Calculated properties

GaSr4Ge3 (Pmm2, No. 25)
functional: r2SCAN meta-GGA
enthalpy of formation: -0.69 eV atom⁻¹

CsCl-type TlY (Pm-3m, No. 221)
functional: DFT (PBEsol)
ω_ln: 7.6 meV
λ⟨ω²⟩: 32 meV²

Ga2O3 (gallium(III) oxide) (Cc, No. 9)
functional: r2SCAN meta-GGA
maximum thickness-extensional electromechanical coupling k_t²: 25.0 %
piezoelectric charge coefficient d_33 along the direction of its maximum: 35.7 pC/N
maximum longitudinal piezoelectric constant e_33: 2.62 C/m2
max. clamped-film piezoelectric constant e31,f: 2.64 C/m2
largest g_33 over all crystal orientations: 149.7 mV m/N
maximum piezoelectric energy-harvesting FOM (e31,f)²/(ε_0ε_r): 36.7 GPa

Sc3La5O12 (P-1, No. 2)
functional: r2SCAN meta-GGA
static dielectric constant ε_0: 44.7

SnP2O7 (tin(IV) pyrophosphate) (R-3, No. 148)
functional: r2SCAN+rVV10
volume: 13.6 Å³ per atom
expt.: SnP2O7 (Pa-3): volume = 14.04 Å³/atom (diffraction)

Li4TiO4 (lithium orthotitanate) (Cmcm, No. 63)
functional: r2SCAN+rVV10
total magnetic moment per atom: 0.00 μB/atom

NbO2Br (Ama2)
functional: vdW-DF-cx
total magnetic moment per atom: 0.00 μB/atom

AlTi2C MAX phase
functional: r2SCAN meta-GGA
ρ_ph(300 K) along the best-conducting direction (r2SCAN): 8.45 μΩ-cm
r2SCAN electrical resistivity anisotropy ratio (max/min): 3.92
Ziman resistivity ρ_e-ph at T = 77 K (r²SCAN): 0.66 μΩ-cm
phonon-limited temperature coefficient of resistivity α (r2SCAN, 300 K): 0.449 % per K
τ_Drude(300 K): 27.8 fs
intraband plasma energy at the r2SCAN level: 3.95 eV

LaSr3SbTe3 (P4/mmm, No. 123)
functional: r2SCAN+rVV10
volume: 36.4 Å³ per atom

Na2KBP2 (C2/m, No. 12)
functional: a fit to the RPA's screening (on r2SCAN's bands)
range-separation parameter: 1.11 Å⁻¹

ScAlO3 (scandium aluminate) (R3c, No. 161)
functional: r2SCAN meta-GGA
high-frequency dielectric constant ε_∞: 3.90
lowest optical phonon frequency at Γ: 242 cm-1
ω_max(Γ) with LO–TO splitting: 803 cm-1
mean polar phonon frequency: 352 cm-1

AcHS (P4/nmm, No. 129)
functional: r2SCAN meta-GGA
calculated bandgap energy: 0.94 eV

TiCaGeO5 (Cc, No. 9)
functional: HSE06 hybrid DFT
volume: 12.2 Å³ per atom

Ti16SrBa15O48 (R3m, No. 160)
functional: r2SCAN+rVV10
enthalpy of formation: -3.49 eV atom⁻¹

AuLu2 (Pnma, No. 62)
functional: r2SCAN, for the best-conducting or the mean polarisation
E_pl of the lowest plasmon mode (best-conducting or average polarization): 13.94 eV

Bi2SnPb (R-3m, No. 166)
functional: r2SCAN meta-GGA
calculated density: 9.47 g cm⁻³
E_compound − E_competing phases: 78 meV per atom
cohesive energy: 2.58 eV atom⁻¹
DOS(E_F): 0.54 per eV per atom

PdNiLu2 (P4/mmm, No. 123)
functional: r2SCAN meta-GGA
enthalpy of formation: -0.67 eV atom⁻¹

AgYS2 (R-3m, No. 166)
functional: r2SCAN meta-GGA
enthalpy of formation: -1.53 eV atom⁻¹

VO2F (vanadium dioxyfluoride) (Cc, No. 9)
functional: HSE06 hybrid DFT
calculated E_g (direct): 3.33 eV

BiAcOS2 (C2/m, No. 12)
functional: r2SCAN, averaged at 300 K
average effective mass of holes: 2.49 m_0

AlIrLu (Pnma, No. 62)
functional: r2SCAN meta-GGA
calculated density: 11.97 g cm⁻³
E_compound − E_competing phases: -22 meV per atom
cohesive energy: 6.07 eV atom⁻¹
DOS(E_F): 0.49 per eV per atom

Cu2Ac3Ge4 (001) (C2/m, No. 12)
functional: r2SCAN meta-GGA
E_surf: 0.97 J/m2

Cr3MgNa3KO12 (C2/c, No. 15), no spin
functional: r2SCAN meta-GGA
volume: 13.7 Å³ per atom

SiH2I2 (Fmm2, No. 42)
functional: r2SCAN+rVV10
enthalpy of formation: -0.23 eV atom⁻¹

Na2Tl (I4/mmm)
functional: r2SCAN meta-GGA
volume: 28.7 Å³ per atom
expt.: Na2Tl (C2221): volume = 30.14 Å³/atom (diffraction)

Na3BO3 (Pnnm)
functional: r2SCAN meta-GGA
high-frequency dielectric constant ε_∞: 2.36
wavenumber of the softest optical phonon: -37 cm-1
ω_max(Γ) with LO–TO splitting: 1339 cm-1

Nb2MoGe (P42/mmc)
functional: r2SCAN meta-GGA
enthalpy of formation: -0.33 eV atom⁻¹

Pt3Li2 (R-3m, No. 166)
functional: r2SCAN meta-GGA
enthalpy of formation: -0.52 eV atom⁻¹

YRhH3 (Cmcm)
functional: phonons alone in PBEsol, at 300 K
electron mean free path at 300 K: 15.6 nm

NaB6 (Pm-3m)
functional: r2SCAN meta-GGA
highest Γ-point phonon frequency without LO–TO splitting: 1316 cm-1
wavenumber of the softest optical phonon: 140 cm-1
in-phase vibration frequency of Na and its periodic replicas: 120 cm-1

ReNaN2 (P63/mmc, No. 194)
functional: r2SCAN meta-GGA
volume: 10.4 Å³ per atom

InLaH6 (R-3, No. 148)
functional: r2SCANh
calculated bandgap energy: 2.73 eV